We ran GGA-PBEsol on YSc2In2N5 (I4mm) and found that its C13 is 123.1 GPa, its C33 is 294.7 GPa, its C44 is 122.3 GPa and its Poisson's ratio (Hill) is 0.241.
When HfSi3O8 (Immm, orthorhombic) is calculated with rev-vdW-DF2 (remark: doubtful: it includes the strain energy of another functional's geometry), the formation energy referenced to the P42/mnm phases of SiO2 and HfO2 is 158.5 meV atom⁻¹.
We ran rVV10 on a sheet of BiSbTe3 (P21/m) (2 layers) and found that its conduction band minimum below the vacuum level is 4.54 eV.
When neutral interstitial Cl in CsICl2 (R-3m, rhombohedral) (32 atoms per supercell) is calculated with GGA-PBEsol, the total spin moment ms of the cell is 1 Bohr magnetons and the largest atomic spin magnetic moment is 0.402 Bohr magnetons.
When a (0 1 0)-oriented α′-Ga2S3 surface (Cc, monoclinic) (t_film = 6.6 Å) is calculated with HSE06@PBE, the calculated Eg (direct) is 3.057 eV. Experiment gives bulk Ga2S3 (Cc) a band gap of 2.8 eV.
We ran GGA-PBEsol on a neutral missing Sr atom in Sr2GaSbO6 (P4/mbm, tetragonal) (40 atoms per supercell) (remark: doubtful: the moment doesn't fit the electron count, so bands are partly filled on this k-mesh) and found that its calculated width of the largest electronic gap close to EF is 0.985 eV and its calculated gap between the highest occupied and lowest unoccupied levels is 0.000 eV. Experiment gives undoped Sr2GaSbO6 (B-site ordered tetragonal double perovskite, I4/m) a band gap of 3.83 eV (powder, 300 K, diffuse reflectance).
We ran HSE on the (11-20) surface of YAgF4 (R-3m) (7.9 Å film) and found that its conduction band minimum below the vacuum level is 2.87 eV.
We ran GGA-PBE on a (1 0 0)-oriented BaClBr surface (P4/nmm, tetragonal) (t_film = 7.4 Å) and found that its ionisation energy is 7.09 eV.
When a (1 0 0)-oriented In3Al2As2Sb3 surface (Imm2, orthorhombic) (t_film = 6.7 Å) is calculated with PBE+D3(BJ) (remark: doubtful: it includes the strain energy of another functional's geometry), the surface energy σ is 0.66 J/m2.
When Ti2CrWC4 (R-3m, rhombohedral) is calculated with r²SCAN (remark: doubtful: it includes the strain energy of another functional's geometry), the formation energy per atom is -0.47 eV/atom.
We ran GGA-PBE on a neutral missing Ta atom in Ta2O5 (Cmmm, orthorhombic) (+1.5% biaxial (001) strain, 42-atom supercell, Ta-rich conditions) and found that its E_f is 17.29 eV.
When the (110) surface of TaRu2Al (P4/mmm) (6.5 Å film) is calculated with GGA-PBEsol, the electronic DOS in a window of about ±0.2 eV centered on the Fermi energy is 0.759 states/eV per atom.
We ran HSE06@PBE on a thin (110)-oriented layer of CdS (around 15 angstroms thick, outermost sulfur swapped out for tellurium) and found that its calculated Eg (direct) is 1.328 eV.
We ran PBE+D3(BJ) on a nanosheet of MoSTe (P-3m1, trigonal) (5L) and found that its mean NN distance is 2.514 angstrom, its thickness between the outermost atoms is 29.28 angstrom and its average spacing between neighboring layers is 6.472 angstrom.
When CaHfO2F2 (R3m, rhombohedral) is calculated with GGA-PBE (remark: doubtful), the CBM effective mass is 1.58 m_0.
We ran WC on a (11-20)-oriented CuCrS2 surface (R3m, rhombohedral) (t_film = 6.9 Å) and found that its magnetization M is 0.75 Bohr magnetons per atom.
When Al4P2SbAs (Pm, monoclinic) is calculated with SCAN, the calculated bandgap is 0.78 eV.
We ran GGA-PBEsol on As at the S position in a sheet of MoSSe (As doping level: 14.3%) (remark: doubtful) and found that its E_vac − EF is 5.29 eV.
When hcp Ru is calculated with r²SCAN, the a-axis length is 2.707 angstrom and the c-axis lattice parameter is 4.272 angstrom. Measurements on it find a = 2.71, c = 4.28 Å (hexagonal).
We ran LDA on Ge at the Al position in Sc2InAlO6 (R3, rhombohedral) (on 1 of 4 sublattice sites) and found that its ΔE_sub is 5.25 eV.
We ran HSE06@PBE on ordered GaTe0.5Se0.5 (R3m, rhombohedral) (remark: doubtful: the step to a band edge, which was taken from another method's bands, may not hold here) and found that its calculated Eg (direct) is 0.639 eV. Measurements on GaTe0.5Se0.5 (alloy, monoclinic, C2/m) find a band gap of 1.8 eV (nanostructure, photoluminescence).
When a (010) film of Ba2AlSb (about 10 Å thick (on the ordered crystal's own axes), with P for the outermost Sb) is calculated with GGA-PBEsol, the electronic DOS in a window of about ±0.2 eV centered on the Fermi energy is 0.863 states/eV per atom.
When a nanosheet of MoSeTe (P63mc, hexagonal) (2L) is calculated with HSEsol (remark: doubtful), the conduction band minimum below the vacuum level is 4.77 eV.
We ran vdW-DF2 on Bi at the W position (site 1 of 7) in TaW7N8 (Pm, monoclinic) (on 1 of 14 sublattice sites) and found that its electronic DOS in a window of about ±0.4 eV centered on the Fermi energy is 0.334 states/eV per atom.
We ran GGA-PBEsol on the (001) surface of HfGe2 (Cmcm) (5.6 Å film) and found that its E_vac − EF is 4.29 eV.
We ran PET-OMAD-S (machine-learned potential) on Nb at the W position in tetragonal WO3 (P4/nmm, tetragonal) (on 1 of 8 sublattice sites) and found that its ΔE_sub is -0.20 eV.
When a (0 1 0)-oriented CuAl2 surface (Cmmm, orthorhombic) (t_film = 5.8 Å) is calculated with PW91, the E_vac − EF is 4.44 eV.
When a (001) film of Ti3O5 (about 10 Å thick, with W for the outermost Ti) is calculated with r²SCAN, the E_vac − EF is 4.42 eV.
We ran LDA on 2H-Si0.5Ge0.5 and found that its cell volume per atom is 20.7 Å^3/atom.
We ran PBE+D3(BJ) on a nanosheet of BiTaS2Se2 (Cm, monoclinic) (2L) and found that its energy of cleavage is 0.45 J/m2.
We ran HSE06@PBE on the (110) surface of HfSiO4 (I41/amd) (4.7 Å film) and found that its calculated Eg (direct) is 5.787 eV.
When a neutral N vacancy (next to 3 Al and 1 Ga) in GaAlN2 (R3m) (28-atom cell, from the pure elements) is calculated with GGA-PBEsol, the E_f is 5.30 eV.